Calculated properties

formula  symmetry  case  functional  remark  result  experiment
ZnAlPSe  Pca2_1  temperature: 300  r²SCAN+rVV10  -  lattice thermal conductivity along c at 300 K by the Boltzmann equation in r2SCAN 16.30 W/(m K)  -
Sr5Nb4O15  P-3m1  -  DFT-HSE06  -  calculated least direct gap 4.24 eV; calculated band gap with spin-orbit coupling 4.16 eV; density 5.48 g/cm³; energy above competing phases 15 meV/atom  Sr5Nb4O15 (P-3c1): band gap = 4.04 eV (powder, diffuse reflectance onset), optical gap = 4.04 eV (at an unstated temperature, from the onset of diffuse reflectance, on a powder); Sr5Nb4O15 (phase not stated): density = 5.49 g/cm³ (from XRD lattice parameters)
Sm6MgGe2S14  P3  -  DFT-HSE06  without spin-orbit coupling  least vertical distance from the electrons' band to the next, near its edge, in HSE06, up to 5 eV 0.35 eV  -
Tl2Cu2SnTe4  Fmm2  -  phonons at Γ and the response to a field (r²SCAN)  -  static permittivity, as AMSET was given it 35.5; polar phonon's effective energy 8 meV  -